Simulation summary

## Ti11B18C2 in Immm
DFT-r2SCAN results
atomic volume: 8.6 A^3/atom

## Ag3VO4 (silver orthovanadate) in P212121
HSEsol results
atomic volume: 14.9 A^3/atom
experiment: Ag3VO4 (C2/c): volume = 14.58 Å³/atom (100 K, diffraction)

## Ti2RuO6 in Pbcn
DFT-r2SCAN results
atomic volume: 10.4 A^3/atom

## NaBaHgSb in P4/nmm
DFT-r2SCAN results
atomic volume: 31.3 A^3/atom